Crystal  Symmetry  System  Method  Result  lab value
delafossite CuInO₂  -  at a pressure of 6 GPa  PET-OMAD-S (machine-learned potential)  modulus of rigidity (Hill average) 28.67 GPa; aggregate Young's modulus Y (VRH) 81.12 GPa; elastic stiffness coefficient c11 197.6 GPa; elastic stiffness coefficient c12 102.8 GPa; elastic stiffness coefficient c13 133.0 GPa; elastic stiffness coefficient c33 378.3 GPa  -
Sr  Fm-3m, no. 225  -  PBEsol  modulus of rigidity (Hill average) 6.59 GPa; aggregate Young's modulus Y (VRH) 16.82 GPa; elastic stiffness coefficient c11 15.79 GPa; elastic stiffness coefficient c12 10.87 GPa; elastic stiffness coefficient c44 12.43 GPa; max. Γ phonon freq. (computed cell) 108.8 cm⁻¹  shear modulus = 6.2 GPa (α (fcc)), Young's modulus = 16 GPa (fcc), C11 = 17 GPa (from measured phonon spectra), C12 = 12.04 GPa (from measured phonon spectra), C44 = 9.9 GPa (from measured phonon spectra)
ZrHfC  R3m  -  SevenNet-l3i5 (machine-learned potential)  modulus of rigidity (Hill average) 43.45 GPa; aggregate Young's modulus Y (VRH) 116.3 GPa; elastic stiffness coefficient c11 235.5 GPa; elastic stiffness coefficient c12 99.78 GPa; elastic stiffness coefficient c13 62.24 GPa; elastic stiffness coefficient c33 182.1 GPa  -
B₆MoTa₂  R-3m, no. 166  -  PET-OMAD-S (machine-learned potential)  modulus of rigidity (Hill average) 176.1 GPa; aggregate Young's modulus Y (VRH) 433.7 GPa; max. Γ phonon freq. (computed cell) 830.9 cm⁻¹; polycrystalline Poisson's ratio ν (Hill average) 0.232; longitudinal sound speed in the polycrystalline material 6.822 km s⁻¹; polycrystalline shear wave velocity 4.031 km s⁻¹  -
InN₂Y  P-4m2, no. 115  -  PET-OMat-S+D3(BJ) (machine-learned potential)  modulus of rigidity (Hill average) 31.20 GPa; aggregate Young's modulus Y (VRH) 85.86 GPa; elastic stiffness coefficient c11 181.4 GPa; elastic stiffness coefficient c12 68.92 GPa; elastic stiffness coefficient c13 102.9 GPa; elastic stiffness coefficient c33 128.8 GPa  -
CdSO4  I-4  -  PBEsol  modulus of rigidity (Hill average) 3.64 GPa; aggregate Young's modulus Y (VRH) 9.92 GPa; elastic stiffness coefficient c11 19.48 GPa; elastic stiffness coefficient c12 5.98 GPa; elastic stiffness coefficient c13 11.31 GPa  -
ordered PbTe₀.₅Se₀.₅  P4/mmm, no. 123  -  LDA  modulus of rigidity (Hill average) 30.17 GPa; aggregate Young's modulus Y (VRH) 76.20 GPa; polycrystalline Poisson's ratio ν (Hill average) 0.263; longitudinal sound speed in the polycrystalline material 3.336 km s⁻¹; polycrystalline shear wave velocity 1.892 km s⁻¹; Debye temperature from elastic wave velocities 200.3 K  -
NTaV  P4/nmm, no. 129  -  PET-OMAD-S (machine-learned potential)  modulus of rigidity (Hill average) 153.9 GPa; aggregate Young's modulus Y (VRH) 387.7 GPa; elastic stiffness coefficient c11 473.9 GPa; elastic stiffness coefficient c12 235.3 GPa; elastic stiffness coefficient c13 140.6 GPa; elastic stiffness coefficient c33 452.6 GPa  -
Al₄Ba  Fmmm, no. 69  -  PET-OMAD-S (machine-learned potential)  modulus of rigidity (Hill average) 26.20 GPa; aggregate Young's modulus Y (VRH) 66.74 GPa; max. Γ phonon freq. (computed cell) 329.4 cm⁻¹; polycrystalline Poisson's ratio ν (Hill average) 0.274; longitudinal sound speed in the polycrystalline material 4.866 km s⁻¹; polycrystalline shear wave velocity 2.716 km s⁻¹  -
Al₂AsInP₂  I-4m2, no. 119  -  PET-OMAD-S (machine-learned potential)  modulus of rigidity (Hill average) 34.41 GPa; aggregate Young's modulus Y (VRH) 88.96 GPa; elastic stiffness coefficient c11 127.1 GPa; elastic stiffness coefficient c12 32.16 GPa; elastic stiffness coefficient c13 55.89 GPa; elastic stiffness coefficient c33 101.2 GPa  -
ScPb3Se4  Pm-3m  -  PET-OMAD-S (machine-learned potential)  modulus of rigidity (Hill average) 21.83 GPa; aggregate Young's modulus Y (VRH) 58.02 GPa; max. Γ phonon freq. (computed cell) 124.3 cm⁻¹; polycrystalline Poisson's ratio ν (Hill average) 0.329; longitudinal sound speed in the polycrystalline material 3.330 km s⁻¹; polycrystalline shear wave velocity 1.682 km s⁻¹  -
wurtzite OZn  -  +0.5% (0001) biaxial strain  PBEsol  modulus of rigidity (Hill average) 39.86 GPa; aggregate Young's modulus Y (VRH) 109.5 GPa; elastic stiffness coefficient c11 201.8 GPa; elastic stiffness coefficient c12 124.1 GPa; elastic stiffness coefficient c13 109.1 GPa  unstrained OZn (P63mc): C11 = 209 GPa (single crystal), C12 = 121.1 GPa (single crystal); unstrained OZn (wurtzite, P63mc): shear modulus = 45 GPa, Young's modulus = 124 GPa; unstrained OZn (zincite, P63mc): C13 = 104 GPa (single crystal, 298 K)